Computed values

crystal  symmetry  system  lab value  method  remark  result
ordered RuGe₀.₁₂₅Si₀.₈₇₅  P4/mmm, No. 123  -  -  MGGAC  -  density of states within about 0.4 eV of the Fermi energy 0.155 states/eV per atom
AgBS₂  R3c, No. 161  As on the S site (As_S) (4-fold site), 1-in-12 replacement  -  r2SCAN  -  substitution energy 2.1 eV
Sr₂RuCoO₆  C2/m, No. 12  neutral Co vacancy (V_Co), 40-atom host supercell, chemical potentials taken from the elemental phases  -  WC  doubtful: it includes the strain energy of another functional's geometry  formation enthalpy 3.2 eV
Co₂AlGe₂  P3̄m1, No. 164  (0001) face, 4.7-Å-thick slab  -  PBEsol  -  E_vac − E_F 4.9 eV
CmCl₃  P6₃/m, No. 176  -  -  BEEF-vdW  doubtful: it includes the strain energy of another functional's geometry  formation energy from the elements -2.3 eV per atom
Co2Al3  R-3m  (10-11) surface, 4.7 Å film  -  HSE12  -  magnetization M 0.6 μB per atom
Ba₂Sr₂SiGe  P4̄m2, No. 115  -  -  PBEsol  -  mixing energy relative to BaSrSi and BaSrGe in the F4̄3m structure 0.079 meV atom⁻¹
La5In3O  Fmmm  Sn substituting for In (9-fold site), 1 in 12  -  r2SCAN  -  substitution energy -0.7 eV
Hf3ZrCN2  R3m  O substituting for N (next to 6 Hf), 1 in 8  -  r²SCAN+rVV10  -  density of states within about 0.4 eV of the Fermi energy 0.441 states/eV per atom
Cr3Rh4  I4/mmm  (100) surface, 6.6 Å film  -  r2SCAN  doubtful  magnetization M 0.1 μB per atom
Te₂SeSO₈  Cm, No. 8  -  -  r2SCAN  -  formation energy from the elements -1.0 eV per atom
YVO4  I41/amd  Sc substituting for V, 1 in 6  -  HSE06  doubtful: it includes the strain energy of another functional's geometry  substitution energy 5.4 eV
Li₂MnBr₂Cl₂  Pmm2, No. 25  -  -  r2SCAN  -  Θ_D (elastic) 248.1 K
MgYbGa4  P-6m2  Ca substituting for Yb, 1 in 6  -  PBEsol  doubtful  density of states within about 0.4 eV of the Fermi energy 1.031 states/eV per atom
Ag₅Cu₄  Fmm2, No. 42  -  -  PET-OMat-S (machine-learned potential)  -  Hill shear modulus 26.34 GPa; E_VRH 72.92 GPa; Hill-averaged Poisson ratio 0.384; polycrystalline P-wave velocity 3.809 km s⁻¹; isotropic aggregate V_S 1.653 km s⁻¹; Θ_D (elastic) 224.5 K
Ti₄NbAl₁₁  P4mm, No. 99  Hf on the Nb site (Hf_Nb), 1-in-4 replacement  -  MS1  -  density of states within about 0.4 eV of the Fermi energy 0.404 states/eV per atom
Ta₃W₂  I4/mmm, No. 139  -  -  r2SCAN  -  density of states within about 0.4 eV of the Fermi energy 0.891 states/eV per atom
cesium sodium iron chloride  I4/mmm, No. 139  S on the Cl site (S_Cl), 1-in-18 replacement  Cs2NaFeCl6 (Fm-3m): optical gap = 2.1 eV (roughly, at room temperature, by optical absorption and photoluminescence, on a single crystal)  r2SCAN  -  calculated widest band gap in the vicinity of the Fermi level 0.764 eV; calculated gap between the highest occupied and lowest unoccupied levels 0.764 eV
Sc₃RhAl₃Si₂  P6̄2m, No. 189  -  -  r2SCAN  -  density of states within about 0.4 eV of the Fermi energy 0.332 states/eV per atom
AgCuO₂  P6₃/mmc, No. 194  neutral Ag vacancy (V_Ag), 32-atom host supercell, chemical potentials taken from the elemental phases  -  PBEsol  doubtful  formation enthalpy 1.2 eV
AlPSiS  -  neutral Si-on-Al antisite defect (Si_Al) in a sheet, supercell size: 48 atoms  -  GAM  doubtful  net magnetic moment of the simulation cell (spin only) 0.395 μB; maximum spin magnetic moment on a single atom 0.010 μB
Zr₈C₃N₂  C2/m, No. 12  -  -  r2SCAN  -  closest atom–atom distance 2.251 Å
TiCoNiAl₅  I4mm, No. 107  -  -  HSE06  -  density of states within about 0.4 eV of the Fermi energy 0.285 states/eV per atom; mixing energy relative to TiNi₂Al₅ and TiCo₂Al₅ in the I4/mmm structure 13.40 meV atom⁻¹
Mn₂Al  I4/mmm, No. 139  Mg on the Mn site (Mg_Mn), 1-in-18 replacement  -  optB88-vdW  doubtful: the average over energy may be far from the value at the Fermi level itself, and can even change the other way  density of states within about 0.4 eV of the Fermi energy 0.884 states/eV per atom
FrLiPo  P4/nmm, No. 129  -  -  PBEsol  -  compression modulus 15 GPa
Ba₃Zn₄Ge₂  C2/m, No. 12  (110) face, 12.4-Å-thick slab  -  HISS  -  calculated VBM–CBM gap 0.0 eV
Au₂Ag₃  Immm, No. 71  (001) face, 21.5-Å-thick slab  -  PBEsol  -  surface energy per unit area 1.1 J m-2
ScFeC₂  P4/nmm, No. 129  (100) face, 9.9-Å-thick slab  -  LDA  -  calculated VBM–CBM gap 0.0 eV
Ag₂Zn₂InGa  Pm, No. 6  -  -  LDA  -  density of states within about 0.4 eV of the Fermi energy 0.319 states/eV per atom
Mg2CuGaS4  I-42m  As substituting for S, 1 in 16  -  r2SCAN  -  substitution energy 2.6 eV
InAl2P2As  Imm2  -  -  HSE06  -  a 4.005 Å; lattice parameter b 4.021 Å; cell length c 17.06 Å; theoretical density 3.694 g cm⁻³; average nearest-neighbour interatomic distance 2.427 Å; average bond length from Al to its 4 closest atoms 2.410 Å
In₆P₂As₃Sb  P2/m, No. 10  -  -  LDA  -  density of states within about 0.4 eV of the Fermi energy 0.475 states/eV per atom